Calculated properties

[DFT (LDA)] t-zirconia: cell volume per atom = 10.8 Å³ per atom [expt.: volume 11.16 Å³/atom (diffraction)]
[PET-OMat-S (machine-learned potential)] Al2 As1 Sb1 in P3m1, trigonal, (0001) in-plane biaxial strain of -2%: cell volume per atom = 26.0 Å³ per atom
[PET-OMat-S (machine-learned potential)] ferroelectric LiTaO3 in R3c: cell volume per atom = 10.8 Å³ per atom [expt.: volume 10.56 Å³/atom (diffraction)]
[DFT-PBEsol] sodium bismuth hafnium oxide (NaBiHf2O6) in I-42m, tetragonal: cell volume per atom = 13.0 Å³ per atom
[DFT-PBEsol] manganese ditelluride in Pa-3, cubic: cell volume per atom = 20.6 Å³ per atom
[Tersoff (force field)] zinc oxide, (0001) in-plane biaxial strain of -2.4%: cell volume per atom = 11.5 Å³ per atom [expt.: unstrained ZnO (P63mc): volume 11.80 Å³/atom (diffraction)]
[SevenNet-l3i5 (machine-learned potential)] C1 O4 Si1 in C2, monoclinic, under an applied pressure of 5 GPa: cell volume per atom = 12.0 Å³ per atom
[PET-OMat-S (machine-learned potential)] molybdenum chromium boride (MoCrB8) in C2/m, monoclinic, under uniaxial strain of +0.8% in the [010] direction: cell volume per atom = 8.1 Å³ per atom
[PBE+D3(BJ)] Re1 S2 Te2 V1 in P-6m2, hexagonal, (0001) in-plane biaxial strain of +0.75%: cell volume per atom = 18.9 Å³ per atom
[DFT-PBEsol] W-Ni-Cu-Al compound W2NiCuAl4 in P4/mmm, tetragonal, (001) in-plane biaxial strain of +1.6%: cell volume per atom = 14.0 Å³ per atom
[rev-vdW-DF2] aluminum nitride: cell volume per atom = 10.5 Å³ per atom [expt.: volume 10.43 Å³/atom (diffraction)]
[DFT-PBE] C1 N1 Nb1 Ti1 in P4/mmm, tetragonal: cell volume per atom = 10.5 Å³ per atom
[DFT (LDA)] Br1 K2 Na2 P1 in P4mm, tetragonal: cell volume per atom = 28.1 Å³ per atom
[DFT-PBEsol] gallium aluminum nitride (GaAl3N4) in Cm, monoclinic, (001) in-plane biaxial strain of -0.5%: cell volume per atom = 10.6 Å³ per atom
[PET-OMAD-S (machine-learned potential)] cupric oxide in P42/mmc, tetragonal, under uniaxial strain of +0.75% in the [001] direction: cell volume per atom = 10.7 Å³ per atom [expt.: unstrained CuO (C2/c): volume 10.13 Å³/atom (diffraction)]
[RPBE] tantalum vanadium carbide (TaVC2) in P-6m2, hexagonal, under an applied pressure of 3 GPa: cell volume per atom = 10.2 Å³ per atom
[PBE+D3(BJ)] Se6 Te2 V3 Zr1 in Pm, monoclinic: cell volume per atom = 21.4 Å³ per atom
[WC] Ag1 Ba1 Ge1 Li1 Se4 in I-4, tetragonal, under uniaxial strain of +1% in the [001] direction: cell volume per atom = 25.9 Å³ per atom
[PET-OMat-S (machine-learned potential)] Au-Ag-In-Ga compound AuAg3In3Ga in Amm2, orthorhombic, (010) in-plane biaxial strain of -1%: cell volume per atom = 20.3 Å³ per atom
[DFT-PBE] strontium magnesium niobate in P-3m1, trigonal: cell volume per atom = 13.2 Å³ per atom
[DFT (LDA)] germanium diselenide in P6222, hexagonal: cell volume per atom = 32.8 Å³ per atom
[PET-OMat-S+D3(BJ) (machine-learned potential)] tin platinum selenide (Sn2PtSe6) in P-3m1, trigonal, under an applied pressure of 4.5 GPa: cell volume per atom = 21.5 Å³ per atom
[PET-OMat-S (machine-learned potential)] C1 N1 Ti1 W1 in R3m, rhombohedral: cell volume per atom = 10.2 Å³ per atom
[DFT (r2SCAN)] zirconium tungsten carbide (Zr4WC5) in R-3m, rhombohedral, (0001) in-plane biaxial strain of +2%: cell volume per atom = 12.8 Å³ per atom